Task: estimate the HSE12s result for a (001) film of ScZrBi (about 8 Å thick (on the ordered crystal's own axes), with Li for the outermost Sc).
Answer: calculated band gap 0.0 eV

Task: estimate the r2SCAN result for Fe substituting for Mo in Nb3Mo2 (I4/mmm) (1 in 10).
Answer: density of states within about 0.4 eV of the Fermi level 0.696 states/eV per atom

Q: What does PBEsol give for trigonal Cs₂SiH₆ (P-3m1)?
A: The elastic Debye temperature is 231.8 K.

Task: estimate the r2SCAN result for the (10-11) surface of Ag2Cu5 (R-3m) (11.5 Å film).
Answer: surface energy 1.1 J/m2

Q: What does BEEF-vdW give for MgZrCo (Cmcm) (remark: doubtful: it includes the strain energy of another functional's geometry)?
A: The formation energy is -0.2 eV/atom.

Q: What does LDA give for tetragonal TlCs₂Cl₅ (I4mm) (remark: doubtful)?
A: The calculated widest gap near the Fermi level is 2.278 eV.

Q: What does r2SCAN give for CaBe2Ge2-type Co₂ThP₂ (100) (8.0 Å film)?
A: The net magnetic moment is 0.1 μB/atom.

Q: What does WC give for tetragonal Rb₄OBr₂ (001) (I4/mmm) (8.5 Å film)?
A: The electron affinity is 1.5 eV.

Q: What does PBEsol give for a sheet of MnAs2F12?
A: The largest spin moment on one atom is 4.346 μB.

Task: estimate the HSE12 result for a (10-10) surface slab of Zn₃PtY₃Si₂ (about 12 Å thick (on the ordered crystal's own axes), with Lu for the outermost Y).
Answer: density of states within about 0.2 eV of the Fermi level 0.279 states/eV per atom

Q: What does r2SCAN+SOC give for tetragonal AlRh₂Mg (110) (P4/mmm) (10.6 Å film)?
A: The work function is 4.4 eV.

Task: estimate the PBEsol result for monoclinic La₄N₂O₃ (010) (C2/m) (5.5 Å film).
Answer: surface energy 1.2 J/m2

Task: estimate the HSE06 result for rhombohedral GaZnAg₂Ca₄ (11-20) (R-3m) (7.7 Å film).
Answer: calculated band gap 0.0 eV

Q: What does PET-OMat-S (machine-learned potential) give for the (100) surface of Ag2Al (P4/nmm) (4.3 Å film)?
A: The surface energy is 0.9 J/m2.

Task: estimate the r2SCAN+D3(BJ) result for an ultrathin sheet of monoclinic ordered W₀.₄Mo₀.₆Se₂ (Cm) (2 layers).
Answer: calculated band gap 1.4 eV
Experimentally, bulk W0.4Mo0.6Se2 (alloy, P63/mmc) has a smallest direct gap of 1.55 eV (single crystal, 300 K, A exciton transition energy, exciton binding not added, piezoreflectance).

Task: estimate the PBEsol result for HfZr2TiN4 (P4mm).
Answer: density of states within about 0.4 eV of the Fermi level 0.364 states/eV per atom

Task: estimate the HSE06 result for Se at the As position (SeAs) in orthorhombic SnCdPAs (I2₁2₁2₁) (1 in 8).
Answer: calculated widest gap near the Fermi level 0.538 eV and calculated gap between filled and empty levels 0.000 eV

Task: estimate the r2SCAN result for Zr2Br5Cl (Amm2).
Answer: calculated widest gap near the Fermi level 1.501 eV and calculated gap between filled and empty levels 0.378 eV

Q: What does r2SCAN give for Cs2GeCl5Br (I4mm)?
A: The mean electron effective mass is 0.63 m_e.

Task: estimate the PBEsol result for an ultrathin sheet of rhombohedral Sn₂Te₃ (R-3m) (1 layer) (remark: doubtful: it includes the strain energy of another functional's geometry).
Answer: formation energy -0.2 eV/atom

Task: estimate the r2SCAN result for Se at the S position (SeS) (site 2 of 6) in trigonal Cd₅MgS₆ (P3m1) (1 in 18).
Answer: calculated widest gap near the Fermi level 1.741 eV and calculated gap between filled and empty levels 1.741 eV

Q: What does PBEsol give for the (100) surface of YbVO4 (I41/amd) (7.0 Å film) (remark: 4f levels left out)?
A: The calculated band gap is 3.0 eV.
When YbVO4 (I41/amd) is measured, the optical gap is 3.79 eV (at an unstated temperature, by optical absorption, on a single crystal).

Task: estimate the r2SCAN result for a neutral H interstitial defect (Hᵢ) in orthorhombic NiBa₄ (Fdd2) (30-atom cell).
Answer: density of states within about 0.4 eV of the Fermi level 0.896 states/eV per atom

Task: estimate the PBEsol result for the (100) surface of BaCoAuP (P4/nmm) (3.8 Å film).
Answer: density of states within about 0.2 eV of the Fermi level 0.402 states/eV per atom and largest spin moment on one atom 0.000 μB

Task: estimate the PBEsol result for Sc at the Zr position (ScZr) in cubic CuRhZrMg (F-43m) (1 in 8).
Answer: density of states within about 0.4 eV of the Fermi level 0.692 states/eV per atom

Q: What does TM give for S at the F position (SF) (2-fold site) in monoclinic Zn₂SiF₈ (C2/m) (1 in 24) (remark: doubtful: it includes the strain energy of another functional's geometry)?
A: The substitution energy is 5.8 eV.

Q: What does r2SCAN+D3(BJ)+SOC give for the (001) surface of Mg5YAg6 (P2/m) (21.3 Å film)?
A: The calculated band gap is 0.0 eV.

Q: What does PBEsol give for tetragonal RuCoV₂ (P4/mmm)?
A: The net magnetic moment is 0.6 μB/atom.

Q: What does PBEsol give for monoclinic Co₇Nb₂ (001) (C2/m) (11.7 Å film)?
A: The work function is 5.0 eV.

Task: estimate the r2SCAN result for a neutral Pt antisite on the Cu site (PtCu) in orthorhombic Al₆CuPt₂ (Immm) (36-atom cell).
Answer: density of states within about 0.4 eV of the Fermi level 0.375 states/eV per atom

Q: What does LDA give for a (100) surface slab of SrB₂C₂ (about 8 Å thick ({110} on the underlying tetragonal axes), with Ga for the outermost B)?
A: The work function is 4.4 eV.

Q: What does r2SCAN+SOC give for As at the S position (AsS) (site 1 of 3) in monoclinic Sn₃WS₅Se₃ (Cm) (1 in 10) (remark: doubtful: it includes the strain energy of another functional's geometry)?
A: The substitution energy is 1.5 eV.